When SbTe2 (C2/m) is calculated with rVV10, the min. optical phonon freq. at Γ (imag. as negative) is 14.85 cm^-1.
When HfPd2Mg (P6_3/mmc) is calculated with LAK, the E_form is -0.53 eV/atom.
We ran MACE-MPA-0 (machine-learned potential) on MgHfZn (P4/nmm) (remark: doubtful: it relaxed to a cell whose proportions differ from the given one's by over 8%; without LO-TO splitting) and found that its highest-frequency Γ mode without LO–TO splitting is 218 cm^-1.
When Fe7Ga (I4/mmm) (-1.5% isotropic strain within the (110) plane) is calculated with HSE06 hybrid DFT, the density of states N(E) averaged over approximately E_F ± 0.2 eV is 0.375 states/eV per atom, the spin polarization near the Fermi level is -37.41 %, the highest spin moment of any atom is 3.104 μ_B, the elastic strain energy is -2.562 meV atom⁻¹ and the average in-plane normal stress (+ tensile, − compressive) is 0.683 GPa.
When Cs2Al2P2S (C2/m) (+2% biaxial strain in the (001) plane) is calculated with HSE12s+SOC, the V/N is 28.7 Å3/atom.
We ran HSE06 hybrid DFT on BaAgSb (P6_3/mmc) and found that its calculated band gap is 0.52 eV.
When Sc5Y3N8 (R-3m) is calculated with GGA-PBEsol, the G_H is 143.9 GPa, the Hill-averaged Young's modulus is 345.9 GPa, the c11 is 380.2 GPa, the c12 is 99.63 GPa, the c13 is 95.40 GPa and the c33 is 395.9 GPa.
We ran HSE06 hybrid DFT on Hg3ZnSe2STe (Cm) and found that its harmonic average of the effective mass of holes over crystal directions is 0.139 m_0 and its E_mix (ref. Hg3ZnS3Te and Hg3ZnSe3Te, both R3m) is 2.338 meV atom⁻¹.
We ran TASK on MgPbCdZnTe4 (P2/m) (on the lattice of MgPbCdSnTe4) and found that its calculated smallest direct gap is 1.340 eV.
When HfTaSi (Ima2) is calculated with r2SCAN meta-GGA, the density is 12.52 g/cc, the mean nearest-neighbour (NN) spacing is 2.651 Å, the a is 5.128 Å, the b is 6.337 Å, the c-axis length is 6.324 Å and the closest interatomic contact involving tantalum is 2.686 Å.
We ran r²SCAN+D3(BJ) on NbBrCl (P3m1) and found that its density of states N(E) averaged over approximately E_F ± 0.2 eV is 0.439 states/eV per atom and its average Fermi velocity is 5.376 10⁵ m/s.
When cubic Na3PSe4 is calculated with GGA-PBEsol, the min. optical phonon freq. at Γ (imag. as negative) is 59.14 cm^-1.
When ordered ZnSe0.2Te0.8 (I-4) is calculated with GGA-PBEsol, the min. optical phonon freq. at Γ (imag. as negative) is 63.28 cm^-1.
We ran mBEEF on Ti2MoRu (Fm-3m) and found that its density of states N(E) averaged over approximately E_F ± 0.2 eV is 0.950 states/eV per atom and its average Fermi velocity is 4.807 10⁵ m/s.
We ran BEEF-vdW on ScCo2CSi (Fmm2) and found that its V/N is 11.3 Å3/atom.
When LiIn2SbTe2 (I-4m2) (+0.75% isotropic strain within the (110) plane) is calculated with RS-DDH, the calculated band gap is 1.05 eV.
We ran HSE06 hybrid DFT on Ti2ZrC (C2/m) (remark: without LO-TO splitting) and found that its highest-frequency Γ mode without LO–TO splitting is 659 cm^-1.
When BaIn2O4 (Fd-3m) (1.5 GPa) is calculated with GGA-PBEsol, the static dielectric constant ε_0 is 10.9.
When CaSnSe2 (P4/mmm) is calculated with HLE16, the electron band mass is 0.14 m_0.
When Ta3Mo (Cmcm) (on the lattice of V3Mo) is calculated with r2SCAN meta-GGA, the mean nearest-neighbour (NN) spacing is 2.597 Å and the mean distance between the Ta site and its first-shell neighbors is 2.699 Å.
In experiments on unstrained WS2 (P63/mmc), the highest zone-centre phonon is 438.3 cm⁻¹ (powder, 300 K, infrared reflectance). When 2H-WS2 (P63/mmc) (+2% biaxial strain in the (0001) plane) is calculated with rev-vdW-DF2 (remark: without LO-TO splitting), the highest-frequency Γ mode without LO–TO splitting is 421 cm^-1.
We ran WC on La4Mg3Ga (R-3m) and found that its density of states N(E) averaged over approximately E_F ± 0.2 eV is 1.088 states/eV per atom.
We ran r2SCAN meta-GGA on Zn6S5Se (R3m) and found that its min. optical phonon freq. at Γ (imag. as negative) is 39.61 cm^-1, its κ_l,avg (300 K) is 18.80 W/mK, its κ_L (⊥ c, 300 K) is 20.56 W/mK, its lattice thermal conductivity κ_L along c at room temperature is 15.27 W/mK and its mean κ_lat of the monoisotopic crystal at room temperature is 19.80 W/mK.
We ran r2SCAN meta-GGA on RbAgTl2BrCl3 (Pm) and found that its E_form is -1.26 eV/atom.